With r2SCAN, we obtain for La2O2Se (I4/mmm) a total magnetic moment per atom of 0.00 μB per atom.
With r2SCAN, we obtain for CaNa2O12Sb4 (R-3) a calculated band-gap energy of 3.65 eV.
Calculations on TlCu5Se3 (P4/mmm) (temperature: 800) with PET-MAD corrected by r²SCAN, by heating in classical dynamics yield a temperature of the first symmetry change of the time-averaged structure in molecular dynamics with a DFT-corrected potential of 525 K.
With a learned potential, on a structure that the potential relaxed and DFT didn't, we obtain for Ni2Tb5Tl (I4/mcm) a volume after relaxation with a machine-learning interatomic potential instead of DFT of 24.19 A^3/atom, a ΔEf with both energy and relaxation from an ML potential instead of DFT of -0.394 eV/atom and a MLIP energy above competing phases (MLIP-relaxed structure, no DFT relaxation) of -10 meV atom⁻¹.
With r2SCAN, we obtain for V2AlB5 (R-3m) a calculated density of 4.48 g/cc, a cohesive energy (E_coh) of 6.04 eV/atom and an electronic density of states at the Fermi level N(EF) of 0.369 per eV per atom.
Calculations on As4ClCsO6 (P6/mmm) with HSE06 yield a calculated band-gap energy of 4.63 eV.
Calculations on GdGeNi (Pnma) with r2SCAN yield a highest magnetic moment on any atom of 7.07 μB, a spontaneous magnetization of 0.00 T, a magnitude of the spin polarization at the Fermi level of 0.0 % and an E(lowest non-FM order) − E(FM) of -6 meV per magnetic atom.
Calculations on the B-doped Mo Σ3(111) grain boundary with PBE yield a work of separation of 4.55 J/m2, a GB segregation energy of -2.60 eV per solute, an embrittling energy of -0.933 eV per solute and an E_seg (weakest-bound solute) of -2.60 eV.
With r2SCAN, we obtain for the (001) facet of CuSr (Pnma) a workfunction of 2.51 eV.
Calculations on ScAlO3 perovskite (Pnma) with r2SCAN yield a calculated density of 4.29 g/cc, an energy relative to competing phases of 14 meV atom⁻¹ and a cohesive energy (E_coh) of 6.80 eV/atom. In the lab, it shows a density of 4.28 g/cm³ (perovskite).
Calculations on Al2NdNi (Cmcm) with r2SCAN yield an average volume per atom of 19.0 A^3/atom.
With r²SCAN+rVV10, we obtain for chalcopyrite CuAlSe2 (I-42d) an average volume per atom of 21.4 A^3/atom. Experiment gives CuAlSe2 (I-42d) a volume of 21.54 Å³/atom (diffraction).